Calculated properties

formula & symmetry & measured & method & cell volume per atom [Å^3/atom] \\
\hline
Sr3Al2O6 (strontium aluminum oxide) & R32 & - & DFT-r2SCAN & 15.5 \\
CrOF & Pmn21 & - & r²SCAN+U+rVV10 & 10.4 \\
half-Heusler PtScSb & F-43m & - & DFT-r2SCAN & 21.4 \\
Fe8Al intermetallic & I4/mmm & - & DFT-r2SCAN & 11.9 \\
NiZnGa4 intermetallic & I4/mcm & - & DFT-PBEsol & 15.1 \\
YAlC (yttrium aluminum carbide) & Cmcm & - & vdW-DF3-opt2 & 16.1 \\
Ti6SiC4 & Cmcm & - & DFT-r2SCAN & 11.8 \\
TlAcO3 (thallium actinium oxide) & P21/m & - & DFT-r2SCAN & 19.5 \\
Rb3OF & C2/c & - & DFT-r2SCAN & 29.5 \\
ScVO4 (scandium vanadium oxide) & P2/c & ScVO4 (I41/amd): volume 11.79 Å³/atom (296 K, diffraction) & DFT-HSE06 & 10.2 \\
K2AgAs (potassium silver arsenide) & Cmcm & K2AgAs (C2221): volume 29.86 Å³/atom (diffraction) & DFT-r2SCAN & 29.7 \\
Zn2As2O7 & C2/m & Zn2As2O7 (C2/c): volume 12.13 Å³/atom (240 K, diffraction) & DFT-r2SCAN & 11.9 \\